{"compound": "Hf₂Ti₂S₅Se₃", "space_group": "Pm, no. 6", "system": "neutral vacancy on the S sublattice (site 2 of 5), pure-element reservoirs, 24-atom supercell", "method": "r²SCAN", "remark": "doubtful: it includes the strain energy of another functional's geometry", "defect formation energy [eV]": 3.23}
{"compound": "Ag4TeSe2S3", "space_group": "C2/m", "method": "PET-OMat-S (machine-learned potential)", "energy of formation [eV per atom]": 0.00}
{"compound": "Sr₂MgCu₃As₄", "space_group": "P-4m2, no. 115", "system": "neutral vacancy on the Mg sublattice, 40-atom supercell", "method": "r²SCAN+SOC", "density of states within about 0.4 eV of the Fermi level [states/eV per atom]": 0.275}
{"compound": "Li2O", "space_group": "P42/mnm", "expt.": "Li2O (Fm-3m): band gap 8.0 eV", "method": "WC", "calculated widest gap near the Fermi level [eV]": 3.552, "calculated gap between filled and empty levels [eV]": 3.552}